Simulation summary

formula	symmetry	case	method	calculated band gap [eV]	experiment
ordered Sn0.25Si0.25Ge0.5O2	P2/m, monoclinic	under +2.25% shear between [001] and [010]	HSE06@PBE	3.2	-
Cu2MnGaSe4	I-4	-	PBE	0.0	-
Mo2S3Te	-	sheet	WC	1.4	-
bismuth ferrite	R3m, rhombohedral	-	PBE	0.9	-
Cd3Mg3SeTe5	Cm, monoclinic	-	PBE0@PBE	2.7	-
ZrWN2	R-3m, rhombohedral	at 10 gigapascals	PBE	0.0	-
TaW2N3	R32, rhombohedral	+3% (0001) biaxial strain, out-of-plane dimension fixed	PBE	0.0	-
YScIn2N4	Cm, monoclinic	(100) in-plane biaxial strain of +2%	GW (G0W0 from PBE)	1.5	-
ordered W0.5Mo0.5S1.5Te0.5	P3m1, trigonal	(0001) in-plane biaxial strain of -3%	PBE0@PBE	1.6	-
rock-salt silver fluoride	Fm-3m, cubic	-	TPSS	0.0	band gap = 2.8 eV (4.8 K)
Ti2ZrCN2	P3m1, trigonal	+1% axial strain in the [1-100] direction	PBEsol	0.0	-
potassium tantalate	Pm-3m, cubic	-	PBE0	4.3	band gap = 3.6 eV (perovskite)
ordered Ge0.2Si0.8	Cm, monoclinic	(100) in-plane biaxial strain of -1%	GFN1-xTB (tight binding)	0.3	Ge0.2Si0.8 (alloy, amorphous): optical gap = 1.62 eV (film, hydrogenated (a-Si1-xGex:H), glow discharge)
Ni2HfSnO6	R3, rhombohedral	-	PBE	1.3	-
ordered Mg0.5Zn0.5Se	P4/mmm, tetragonal	-	WC	0.0	-
CuInSn2O6	Pmm2, orthorhombic	-1.2% axial strain in the [001] direction	HSE03	0.0	-
ordered Ge0.5Si0.5C	R3m, rhombohedral	(11-20) in-plane biaxial strain of +0.5%	PBE0@PBE	2.8	-
YRu3SnSi	P-6m2, hexagonal	(0001) in-plane biaxial strain of +3.6%	PBE	0.0	-
B2NP	P-6m2, hexagonal	at 2 gigapascals	HSE06	0.7	-
thiospinel FeNi2S4	-	-	r²SCAN	0.0	-
zirconium disulfide	P-3m1, trigonal	-	HSE06@PBE	1.6	band gap = 1.68 eV (1T)
HfTaTiO6	Imm2, orthorhombic	-	PBEsol	0.0	-
Pb2BiTaO6	Pmm2, orthorhombic	-	HSE06@PBE	2.3	-
Ga3N2As	P3m1, trigonal	-	PBE+SOC	0.0	-